Calculated properties

r²SCAN+rVV10 predicts that GaBiF8 in C2/m has a volume of 15.0 A^3/atom.
r2SCAN gives a (001) slab of Ta4Bi10AgLaO28 in P1 a surface energy γ of 0.62 J m-2.
r2SCAN predicts that Hf7Li8N12 in C2/m has a G-modulus of 132 GPa and a Young's modulus E of 312 GPa.
r²SCAN+U predicts that MoO3 (molybdenum trioxide) in Pna2_1 has a net spin moment of 0.00 μ_B/atom.
r2SCAN gives Al3TiZr2 in R-3m a bulk modulus K of 117 GPa.
r²SCAN+rVV10 gives ZnV2O6 (zinc metavanadate) in P4_2/mnm a net spin moment of 0.00 μ_B/atom.
HSE06 with spin-orbit coupling gives Mg3CTe in Pm-3m a calculated E_gap of 1.26 eV.
r²SCAN+rVV10 gives V2O5 (vanadium pentoxide) in C2/m a G-modulus of 30 GPa and a Young's modulus E of 77 GPa.
r2SCAN predicts that AlBeMgCuS4 in P2_1/c has a DOS effective mass of electrons mde of 1.12 m₀, a hole density-of-states effective mass of 6.11 m₀, a minimum energy separation to the next conduction band for states near the CBM of 0.05 eV, a minimum directional electron effective mass of 0.50 m₀, an electron effective mass in the heaviest direction of 0.70 m₀ and an abs(Ec↑ − Ec↓) of 0.00 eV.
r²SCAN+rVV10 predicts that PdS2 in P21/c has a volume of 19.1 A^3/atom. Experimentally, PdS2 (Pbca) has a volume of 18.99 Å³/atom (diffraction).
r²SCAN+D4 predicts that UVO11AsSe in P-1 has a calculated E_gap of 1.95 eV.
r²SCAN+rVV10 predicts that Ge2Se3S in I2_12_12_1 has a calculated E_gap of 1.08 eV.
PBEsol gives the (0001) surface of Ta6In3C4 in P-6m2 a work function Φ of 4.10 eV.
r2SCAN predicts that the (001) surface of CaCu2TiO4 in P2/c has a surface energy γ of 0.53 J m-2.
RPBE predicts that a (100) slab of B1 niobium carbide has an adsorption energy of intact H2O (RPBE) of -0.24 eV.
r2SCAN gives a (110) slab of GaIn2N3 in Cmc2_1 a surface energy γ of 1.63 J m-2.
HSE06 gives Sr2Si5N8 in Pmn2_1 a calculated min. direct gap of 4.52 eV. In experiments on Sr2Si5N8 (Pmn21), the optical gap is 4.68 eV (at an unstated temperature, by diffuse reflection, on a powder).
r²SCAN+rVV10 gives Sn2Se3 (tin sesquiselenide) in C2/m a ΔHf of -0.41 eV/atom.
r2SCAN gives a (102) slab of BiY2O2 in Amm2 a surface energy γ of 0.70 J m-2.
r2SCAN predicts that U2CN2 in P-3m1 has a net spin moment of 0.40 μ_B/atom.
r²SCAN+rVV10 predicts that a (0001) slab of Bi3Te4 in R-3m has a surface energy γ of 0.17 J m-2.
r2SCAN predicts that Al2Ti4ON in P-3m1 has a G-modulus of 117 GPa and a Young's modulus E of 284 GPa.
r2SCAN predicts that a (110) slab of Ni3Th3Sb4 in I-43d has an adsorption energy of the undissociated NH3 molecule with the r²SCAN meta-GGA of -1.19 eV.
r²SCAN+rVV10 predicts that SnCdF6 in P4_2/n has a net spin moment of 0.00 μ_B/atom.
r2SCAN predicts that ReBiCaO6 in P-42_1m has a ΔHf of -2.03 eV/atom.
HSE06 gives Sn7Ge24TcTe32 in R3m a calculated E_gap of 0.49 eV.
HSE06 gives Si6O11S2 in C2 a calculated E_gap of 3.29 eV.
r2SCAN gives a (110) slab of Sc2Pt2O7 in Fd-3m a surface energy γ of 2.26 J m-2.
r2SCAN gives TlTaF6 in Ia-3 an elongation of the Wulff polyhedron of 1, a flatness of the crystal's equilibrium form of 1, an average surface energy of the equilibrium crystal shape of 0.10 J m-2, a 5 nm particle formation energy of -3.186 eV/atom and a sphericity of the Wulff shape of 0.90.
PBEsol predicts that the (0001) surface of La3Ge2 in R-3 has a surface energy γ of 0.80 J m-2.
r2SCAN predicts that alpha-B in R-3m has a volume of 7.2 A^3/atom. In experiments on it, the volume is 7.32 Å³/atom (diffraction).
r2SCAN predicts that CdSb2O6 in P-31m has a hydrogenic donor ionization energy ED of 44.85 meV, an effective donor Bohr radius aD of 16.0 Å and a static permittivity εs in the screened Coulomb potential of a point charge of 10.1.